crystal  space group  system  observed  theory  volume [Å³ per atom]
rhombohedral LiYTeSe  R3m  -  -  HSE06 hybrid DFT  25.7
rhombohedral Cs$_3$AgSe$_2$  R$\bar{3}$c  -  -  r2SCAN meta-GGA  45.2
(CO2)(BrCl)  P21  -  -  HSE06+D3  22.8
monoclinic K$_2$C$_2$O$_5$  C2  -  -  r2SCAN meta-GGA  14.3
orthorhombic PbSbF$_5$  Amm2  -  -  PBE0  16.6
Na7Fe3O10  C2/m  -  -  r²SCAN+U  10.9
cubic ThCo$_4$Sn  F$\bar{4}$3m  -  -  r2SCAN meta-GGA  15.8
monoclinic Li$_2$In$_2$GeSe$_6$  Cc  -  volume 25.68 Å³/atom (296 K, diffraction)  r²SCAN+rVV10  25.8
hexagonal ZnBe$_5$N$_4$  P6$_3$mc  -  -  r2SCAN meta-GGA  7.5
monoclinic CrVF$_5$  C2/c  -  -  DFT (PBE)  14.3
Gd6AlSb2  P-62m  -  -  DFT (PBE)  29.3
B2 PdZn  -  spin polarization neglected  PdZn (P4/mmm): volume 14.06 Å³/atom (diffraction)  r2SCAN meta-GGA  13.9
trigonal GdCrTeO$_6$  P$\bar{3}$1c  -  -  r²SCAN+U  12.6
tetragonal Tl$_3$U$_4$O$_{12}$  P4/mmm  -  -  r2SCAN meta-GGA  16.6
orthorhombic SrCaRe$_2$O$_6$  Pmn2$_1$  -  -  r2SCAN meta-GGA  12.1
monoclinic CsRb$_2$(BF$_4$)F$_2$  Cm  -  -  r2SCAN meta-GGA  20.1
tetragonal PbBi$_2$CuO$_5$  P$\bar{4}$  -  -  r²SCAN+rVV10  15.0
AlB2-type TaB2  P6/mmm  -  volume 8.81 Å³/atom (diffraction)  r2SCAN meta-GGA  9.1
ErPd2Sn  Fm-3m  -  volume 18.67 Å³/atom (diffraction)  r2SCAN meta-GGA  18.8
trigonal CdTe  P$\bar{3}$m1  -  CdTe (F-43m): volume 34.01 Å³/atom (diffraction)  DFT (PBE)  37.5
Mn2CrCl6  C2/m  -  -  r²SCAN+U  24.1
orthorhombic TaNb$_2$Sn  Ama2  -  -  DFT (PBE)  18.8
orthorhombic Y$_4$Os$_3$Ga$_5$  Amm2  -  -  r2SCAN meta-GGA  18.3
orthorhombic MnFeCrS$_4$  Imma  -  -  r2SCAN meta-GGA  17.9